With HSE03, we obtain for a 2D sheet of WMoSe4 a calculated band gap of 1.8 eV.
Calculations on SrCaSn2O6 (Imm2, orthorhombic) with GGA-PBE yield a calculated band gap of 2.2 eV.
Calculations on Mg2HgZnO4 (P4mm, tetragonal) with GGA-PBE yield a calculated band gap of 0.0 eV.
Calculations on Ca4PBiO (I4mm) (+1% biaxial strain in the (100) plane) with HSE06@PBE yield a calculated band gap of 1.9 eV.
With GGA-PBEsol, we obtain for defect chalcopyrite cadmium selenogallate (I-4, tetragonal) (-0.5% (001) biaxial strain) a calculated band gap of 1.3 eV. In the lab, unstrained CdGa2Se4 (I-4) shows a band gap of 2.43 eV (single crystal, photoelectric measurements).
Calculations on WMo2Si6 (C222) with HSEsol yield a calculated band gap of 0.4 eV.
Calculations on zinc-blende boron monophosphide (uniaxially strained by -3% along [111]) with GFN1-xTB (tight binding) yield a calculated band gap of 1.9 eV. Experiment gives unstrained BP (F-43m) a band gap of 2.0 eV (300 K).
With GW (G₀W₀@PBE), we obtain for cubic BaZrO3 (Pm-3m) a calculated band gap of 4.7 eV. Measurements on it find an optical gap of 4.76 eV (assuming an indirect gap, at an unstated temperature, from a Tauc plot of transmission, on a single crystal).